r2SCAN+D3(BJ) run on Ag₅Cu₄(101̄0) (P31m, no. 157), d_slab = 16.5 Å finished: computed band-gap energy = 0.00 eV
PBEsol run on Ti3Pd2 (P4/mmm), (101) surface, 8.4 Å film finished: computed band-gap energy = 0.00 eV
HSE06 run on In₄BN₂As₃ (Cm, no. 8) finished: computed band-gap energy = 0.00 eV
PBEsol run on Cd₃Zn₂S₅, (100) surface slab, ~8 Å slab cut parallel to {110} of the cubic parent structure, with O occupying the outermost S sites finished: computed band-gap energy = 0.88 eV
HSE06 run on AgBi₂F₈ (C2/m, no. 12) finished: computed band-gap energy = 0.00 eV
HSE06 run on CrTeBr (P1̄, no. 2) finished: computed band-gap energy = 0.79 eV
HISS run on CaMg₃Zn(010) (P2₁/m, no. 11), d_slab = 6.4 Å finished: computed band-gap energy = 0.00 eV
HSE06 run on Hf₂Zr₂C₃ (P1̄, no. 2) finished: computed band-gap energy = 0.00 eV
PBEsol run on Rb₂PdSSe(100) (Cmc2₁, no. 36), d_slab = 7.4 Å finished: computed band-gap energy = 0.65 eV
PBEsol run on Cd2SnGePSb3 (P1) finished: computed band-gap energy = 0.00 eV
PBEsol run on ScAgF₄(110) (P2₁/c, no. 14), d_slab = 9.7 Å finished: computed band-gap energy = 2.33 eV
HSE06 run on CsTiO₆I (C2, no. 5) finished: computed band-gap energy = 3.68 eV
WC run on BaSr (P-3m1), (10-10) surface, 7.4 Å film finished: computed band-gap energy = 0.00 eV
HSE06 run on ZnGa₂PoTe₃ (Cm, no. 8) finished: computed band-gap energy = 0.97 eV
HSE06 run on 2H delafossite AgAlO₂ finished: computed band-gap energy = 2.87 eV; vs experiment: AgAlO2 (β, cristobalite type): band gap 2.95 eV
HSE03 run on Ba₂AuP(110) (Fm3̄m, no. 225), d_slab = 8.3 Å finished: computed band-gap energy = 0.57 eV
HSE06 run on FeCo2 (C2/m), (001) surface, 7.9 Å film finished: computed band-gap energy = 0.00 eV
TASK run on orthorhombic Cr₂B finished: computed band-gap energy = 0.00 eV; vs experiment: band gap 0 eV (a metal, no gap)
WC run on SnGe₃SeSTe₂ (Pm, no. 6) finished: computed band-gap energy = 0.23 eV
HSE06 run on CePtSi (I41md), (100) surface, 6.1 Å film finished: computed band-gap energy = 0.00 eV; vs experiment: bulk CePtSi (I41md): band gap 0 eV (a metal, no gap)
HSE06+D3(BJ) run on PtPdTe3Se (P3m1) finished: computed band-gap energy = 0.00 eV
r2SCAN+SOC run on PdCuZnAl(110) (F4̄3m, no. 216), d_slab = 6.3 Å finished: computed band-gap energy = 0.00 eV
OFR2 run on MgCd₂Y₃Cu₃ (Amm2, no. 38) finished: computed band-gap energy = 0.00 eV
LDA run on RhPtGe (F-43m) finished: computed band-gap energy = 0.00 eV